DFT-HSE06 gives the N_O defect (site 1 of 4) in cadmium zinc oxide (CdZn₆O₇) (space group C2, #5) (14.3% N-doped) a lattice constant a of 10.29 Å, a lattice constant b of 4.672 Å, a lattice constant c of 7.371 Å, a mean distance from the doped site to its 4 nearest neighbours of 2.057 Å and a change in volume per atom of 0.682 %.
r2SCAN+D3(BJ) gives TaW₃S₇Te (space group P3m1, #156) a lattice constant a of 3.247 Å and a lattice constant c of 25.16 Å.
DFT-r2SCAN gives yttrium indium aluminum nitride (YInAl₂N₄) (space group I-4, #82) a lattice constant a of 4.845 Å and a lattice constant c of 9.018 Å.
DFT-r2SCAN gives the Ta_La defect (3-fold site) in LaB₂C (space group R-3m, #166) (1 out of 6) a lattice constant a of 6.642 Å, a lattice constant c of 11.54 Å, a mean distance from the doped site to its 3 nearest neighbours of 2.178 Å and a change in volume per atom of -5.553 %.
DFT-r2SCAN gives Sr₂Pt₃AgAl₄ intermetallic (space group P-4m2, #115) a lattice constant a of 4.468 Å and a lattice constant c of 10.12 Å.
DFT-HSE06 gives Mg2ScNbO6 (space group R3) a lattice constant a of 5.194 Å and a lattice constant c of 14.02 Å.
DFT-HSE06 gives Ag2HgGeS3Te (space group Cm) a lattice constant a of 8.332 Å, a lattice constant b of 8.082 Å, a lattice constant c of 7.241 Å, a density of 5.850 g/cm³, a mean distance to the nearest neighbour of 2.404 Å and a mean distance from Ge to its 3 nearest neighbours of 2.236 Å.
DFT-r2SCAN gives In₆NP₄As (space group R3, #146) a lattice constant a of 7.066 Å and a lattice constant c of 20.05 Å.
DFT-PBEsol gives Ti4MnBi2 (space group I4/mcm) a lattice constant a of 10.39 Å, a lattice constant c of 4.940 Å, a density of 8.278 g/cm³, a mean distance to the nearest neighbour of 2.600 Å and a shortest distance between two atoms of 2.470 Å. In the lab, it shows a = 10.495, c = 4.986 Å (tetragonal V4SiSb2-type, 300 K, powder X-ray diffraction).
DFT-PBEsol gives Ni₇Zn₃ intermetallic (space group C2/m, #12) a lattice constant a of 12.72 Å, a lattice constant b of 3.584 Å, a lattice constant c of 4.969 Å and a β of the conventional cell of 103.8 °.
DFT-PBEsol predicts that Co₂PtNi₉ intermetallic (space group P4/mmm, #123) has a lattice constant a of 3.518 Å and a lattice constant c of 10.50 Å.
DFT-r2SCAN predicts that gallium aluminum selenide (GaAlSe₃) (space group R3c, #161) has a lattice constant a of 6.449 Å and a lattice constant c of 17.48 Å.